DFT results

HSE06@PBE gives Pb2AsTaO6 in Amm2, #38 a theoretical direct band gap of 2.307 eV.
HSE06 hybrid DFT gives ScLiCs2Cl6 in R-3m, #166 a theoretical energy gap of 5.51 eV.
PBE+U predicts that FeCsS2O8 in P-3m1, #164 has a lattice constant a of 5.199 Å and a unit cell dimension c of 8.733 Å.
DFT (PBEsol) predicts that Ga6Mn6Hf in P6/mmm, #191 has an enthalpy of formation of -0.21 eV per atom.
MACE-MPA-0 (machine-learned potential) predicts that W3Mo2CrN6 in C2/m (+2.4% biaxial strain in the (001) plane, other dimensions held) has a total energy per atom referenced to zero strain of 29.69 meV atom⁻¹ and an avg. in-plane stress (+ = tension) of 18.61 GPa.
As measured, Th (Im-3m) has a volume of 34.71 Å³/atom (diffraction). SevenNet-l3i5 (machine-learned potential) predicts that Th in Im-3m has a mean atomic volume of 32.3 Å³/atom.
HSE06@PBE gives SnSiGeO6 in P1 (+2.4% biaxial strain in the (010) plane) a theoretical energy gap of 4.80 eV.
As measured, CdS (hexagonal, P63mc) has a bulk modulus of 61.4 GPa (single crystal, 293 K, Reuss value from single-crystal elastic constants). Stillinger-Weber (force field) predicts that cadmium sulphide (CdS) in P6_3mc, #186 has a bulk modulus of 61 GPa.
DFT (PBE) predicts that zinc-blende yttrium mononitride has a G_Hill of 32.93 GPa, an aggregate Young's modulus Y (VRH) of 89.97 GPa, a relative energy (rocksalt phase = 0) of 249.1 meV atom⁻¹, a Poisson's ratio νH in the Hill approximation of 0.366 and a longitudinal wave speed cL in a polycrystal of 5.790 km s⁻¹.
r²SCAN+rVV10 gives alpha-stannous oxide in P4/nmm, #129 (remark: without LO-TO splitting) a highest-frequency Γ mode without LO–TO splitting of 481 cm⁻¹.
DFT (PBEsol) predicts that Ti3VSi4 in Pmmm, #47 (biaxially strained by +1% in the (001) plane, cell otherwise fixed) has a mean nearest-neighbour distance of 2.567 Å, a shortest V–X distance (X in the first shell) of 2.550 Å and a maximum distance from V to its first-shell neighbors of 2.808 Å.
SCAN predicts that GeTiO4 in P63 (on the lattice of GeSiO4) (remark: doubtful) has an electron band mass of 4.85 m0.
r²SCANh predicts that Li2TaSbO6 in R-3 has a theoretical direct band gap of 4.699 eV.
PBE+U gives V2K2Sb2O7 in P-3m1, #164 a max. atomic spin moment ms of 1.830 μ_B.
PET-OMAD-S (machine-learned potential) gives ZrTi3O8 in C2/m a mean atomic volume of 10.9 Å³/atom.
Tersoff (force field) predicts that ordered Si0.5Ge0.5 in Pm, #6 has a mean atomic volume of 21.3 Å³/atom.